DFT results

[optB86b-vdW] Ti6AgAu in P4/mmm, P4/mmm order with 33% unlike pairs: computed band gap = 0.0 eV
[BLYP] Cd2Ag3In3 in P-6m2: computed band gap = 0.0 eV
[DFT-PBE] Ga4SbAs2P in P-42m, +3% biaxial strain in the (001) plane, other dimensions held: computed band gap = 0.0 eV
[DFT-HSE06] Gd1 La1 O3 in #156: computed band gap = 5.5 eV
[DFT-HSE06] Al2 La1 O6 Sc1 in #155: computed band gap = 5.5 eV
[AM05] ordered Li3P0.5As0.5 in #187, (10-10)-plane biaxial strain: +4.5%, cell clamped out of plane: computed band gap = 0.6 eV
[PBE+D3(BJ)] ordered InSe0.5S0.5 in #6, uniaxially strained by -2% along [100]: computed band gap = 0.6 eV
[DFT (LDA)] S2 W1, atomically thin sheet, both in-plane lattice constants changed by +3%: computed band gap = 1.3 eV
[HSEsol] 2H-AgInO2 in P63/mmc: computed band gap = 1.6 eV [experiment: AgInO2 (R-3m): band gap = 2.0 eV]
[DFT-PBEsol] Fe1 S6 Ta3 in #182, uniaxially strained by -0.5% along [0001]: computed band gap = 0.0 eV [experiment: unstrained Fe1 S6 Ta3 (P6322): band gap = 0 eV (metallic, no gap)]
[DFT-PBEsol] Al2 Cu4 Pt1 in #160: computed band gap = 0.0 eV
[HSE06@PBE] ordered CdS0.5Se0.5 in #156, (11-20)-plane biaxial strain: +2.25%, cell clamped out of plane: computed band gap = 1.4 eV
[DFT-PBEsol] ordered Ge1.5Sn1.5N4 in #6: computed band gap = 0.7 eV
[WC] RuFeSe4 in P2/m: computed band gap = 0.3 eV
[HSE06@PBE] ordered Ga0.5In1.5O3 in #148: computed band gap = 2.7 eV
[rev-vdW-DF2] Nb1 O4 W1 in #65: computed band gap = 0.0 eV
[DFT-PBEsol] Ga2AlBP4 in Cm: computed band gap = 0.8 eV
[DFT (LDA)] Pb2 Se4 Si1 in #14, biaxially strained by -0.75% in the (001) plane: computed band gap = 1.3 eV
[HSE06@PBE] Lu2CdSe4 in Fd-3m, +1% biaxial strain in the (110) plane: computed band gap = 1.4 eV
[LAK] Pd3AuBiSn in P3m1: computed band gap = 0.0 eV
[r2SCAN+D3(BJ)] Cs2 I3 Rb1 in #139: computed band gap = 4.5 eV
[optB86b-vdW] P in #64, pressurized to 0.5 GPa: computed band gap = 0.0 eV [experiment: P (black phosphorus (orthorhombic), Cmce) at ambient pressure: band gap = 0.33 eV (4.4 K, scanning tunneling spectroscopy)]
[DFT-PBEsol] Sb3N5 in Cmcm: computed band gap = 0.3 eV
[GW (G0W0 from PBE)] Al1 O3 Sc1 in #155, pressurized to 8 GPa: computed band gap = 7.1 eV